Formula; Space group; Case; experiment; Theory; Remark; Result
cadmium cyanamide; P2₁/c; on the lattice of HgCN2; -; rVV10; -; maximum phonon frequency at Γ (simulation cell) 1921 1/cm
Ga₄P₂AsSb; I-42m; -; -; GFN1-xTB (tight binding); -; K_0 63 GPa
Y3Al2InN6; C2/m; -; -; r2SCAN; -; electron band mass 0.47 m_e
Sc₅YN₆; P-3m1; -; -; r2SCAN; -; enthalpy of formation -2.1 eV atom⁻¹
GaN; R3m; at 7.5 GPa; GaN (P63mc) at ambient pressure: volume 11.52 Å³/atom (diffraction); Tersoff (force field); -; atomic volume 11 Å^3/atom
gallium(III) phosphide; P4₂/mnm; -; GaP (cubic, F-43m): density 4.138 g/cm³ (300 K); r2SCAN; -; "volumetric mass density 3.919 g/cm³; average nearest-neighbor distance 2.341 Å; lattice constant a 6.652 Å; lattice parameter c 3.857 Å; minimum pair distance r_min around Ga sites 2.341 Å"
Zn₅CdS₃Se₃; P3m1; -; -; PBEsol+D3; -; electron band mass 0.13 m_e
SnNi₄Lu; Cmmm; -; SnNi4Lu (F-43m): volume 14.18 Å³/atom (diffraction); HSE12; -; atomic volume 15 Å^3/atom
gallium vanadate; C2/m; -; -; r2SCAN; -; "volumetric mass density 4.518 g/cm³; average nearest-neighbor distance 1.771 Å; lattice constant a 12.03 Å; cell length b 3.615 Å; lattice parameter c 6.549 Å; cell angle beta (conventional cell) 107.6 °"
SnGeSi4; I-4m2; -1.5% biaxial strain in the (001) plane; -; PBEsol on HSE06 bands with spin–orbit coupling; doubtful; "orientation-averaged electron mobility at 300 K 1241 cm²/(V s); 300 K electron mobility averaged within the strain plane 1038 cm²/(V s); electron mobility μ_e normal to the strain plane at 300 K 1646 cm²/(V s); directionally averaged hole mobility at 300 K 6608 cm²/(V s); average hole mobility in the strained plane at 300 K 6840 cm²/(V s); component of the hole mobility tensor normal to the strained plane at 300 K 6143 cm²/(V s)"
Al₂In₃P₅; I-4m2; +2% biaxial strain in the (001) plane, other dimensions held; -; PBEsol; without LO-TO splitting; highest optical phonon frequency at Γ 402 1/cm
Zn₂Mo₂C; P6₃/mmc; -; -; rev-vdW-DF2; -; density of states within about 0.2 eV of the Fermi energy 0.798 states/eV per atom
magnesium telluride; F-43m; +1.2% uniaxial strain along [110]; -; HSE06+BSE; -; refractive index at λ = 589 nm from the Bethe–Salpeter equation 2.760
CdMgSSe; Pmm2; -0.8% biaxial strain in the (010) plane; -; PBEsol; -; "strain-induced change in total energy 0.927 meV per atom; average in-plane stress (tensile positive) -0.640 GPa"
Zn₂Mg₂Se₃Te; Cm; -; -; HSEsol; -; electron band mass 0.15 m_e
NaClF₂; P6₃/mmc; -; -; HSE06; -; "lattice constant a 3.720 Å; lattice parameter c 11.47 Å; volumetric mass density 2.331 g/cm³; average nearest-neighbor distance 1.986 Å"
tantalum disilicide; Fddd; +4.5% shear strain between [100] and [001]; -; optB88-vdW; -; density of states within about 0.2 eV of the Fermi energy 0.281 states/eV per atom
AuNi; P4/nmm; at 2 GPa; -; r²SCAN+rVV10; -; "density of states within about 0.2 eV of the Fermi energy 0.708 states/eV per atom; ⟨v_F⟩ 3.387 10⁵ m/s; spin polarisation in the vicinity of the Fermi level -62.37 %; largest atomic spin magnetic moment 0.707 μ_B"
NbHf₂C₂N; I4mm; on the lattice of Hf2ZrC2N; -; PBEsol+DMFT; -; calculated band gap 0.0 eV
CdPd₂Mg; Fm-3m; on the lattice of MgPd2Cu; -; PBEsol; -; "density of states within about 0.2 eV of the Fermi energy 0.379 states/eV per atom; ⟨v_F⟩ 8.041 10⁵ m/s; ħω_p (directional average) 7.572 eV; direction-averaged ρλ 8.238 10⁻¹⁶ Ω m²"
Al₂B₅N₆P; R3m; -; -; r2SCAN; -; "lattice constant a 2.825 Å; lattice parameter c 48.65 Å; volumetric mass density 3.304 g/cm³; average nearest-neighbor distance 1.629 Å; minimum distance from P to its nearest neighbors 1.825 Å; longest P bond length in the first coordination shell 1.962 Å"
NiTa₃; Pm-3n; on the lattice of Ta3Pd; -; PBEsol; -; calculated band gap 0.0 eV
MgBe₄Se₄Te; Imm2; -; -; PET-OMat-S (machine-learned potential); -; lowest ω_opt(Γ) (< 0 if imaginary) 50.00 1/cm
AlCuAgPt; P4₂/mmc; -; -; optPBE-vdW; -; atomic volume 15 Å^3/atom
D022 Pd₃Ta; -; +3.6% uniaxial strain along [100], other dimensions held; -; r2SCAN; -; "density of states within about 0.2 eV of the Fermi energy 0.361 states/eV per atom; ⟨v_F⟩ 5.363 10⁵ m/s; strain-induced change in total energy 17.72 meV per atom; applied uniaxial stress (σ > 0 for tension) 9.913 GPa"
GaZnSm₂; P4/mmm; -; -; PBEsol; -; enthalpy of formation -0.4 eV atom⁻¹
Cs₂SiH₆; Fm-3m; -; -; AM05; -; lowest ω_opt(Γ) (< 0 if imaginary) 64.86 1/cm
Hg₂CdTe₃; P3m1; -; -; TM; -; enthalpy of formation -0.2 eV atom⁻¹
YAl₂Sr; Fm-3m; -; -; TPSS; -; enthalpy of formation -0.2 eV atom⁻¹
ZrHfSe₂Te₂; Cm; -1.5% biaxial strain in the (100) plane; -; optB86b-vdW; -; density of states within about 0.2 eV of the Fermi energy 0.221 states/eV per atom
In₃BN₂P₂; P-4m2; -; -; BEEF-vdW; -; enthalpy of formation 0.1 eV atom⁻¹
RbCsSe; F-43m; -; -; BEEF-vdW; -; "isotropic Poisson ratio (VRH) 0.318; longitudinal sound speed in the polycrystalline material 2.380 km/s; aggregate shear-wave velocity V_S 1.228 km/s; Debye temperature (elastic) 111.3 K"